DFT results

RbYS2 (R-3m), on the lattice of CsYS2 by PBE0-1/3 → calculated smallest direct gap 5.061 eV
ordered Mg0.25Zn0.75Se (Pm, No. 6) by r2SCAN+D3(BJ)-ATM → calculated smallest direct gap 2.117 eV
Ba3Lu4O9 (R32) by hybrid DFT (HSE06) → calculated smallest direct gap 4.701 eV; vs experiment: Ba3Lu4O9 (R3): band gap = 5.64 eV (powder, diffuse reflectance)
ordered Mg0.5Cd0.5S0.25Se0.5Te0.25 (Amm2, No. 38) by hybrid DFT (HSE06) → calculated smallest direct gap 1.960 eV
ordered Mg0.25Zn0.75S (P-43m, No. 215) by hybrid DFT (HSE06) → calculated smallest direct gap 3.583 eV; vs experiment: Mg0.25Zn0.75S (alloy, P63mc): band gap = 3.95 eV (film, 300 K, optical transmission)
CdCaNaP (F-43m, No. 216) by HSEsol → calculated smallest direct gap 0.161 eV
RbScTe2 (R-3m) by hybrid DFT (HSE06) → calculated smallest direct gap 2.295 eV
GaBP2 (P-4m2, No. 115), uniaxially strained by -0.8% along [100] by DFT-PBEsol (remark: doubtful: the gap is so narrow that the bands may be crossed or inverted) → calculated smallest direct gap 0.555 eV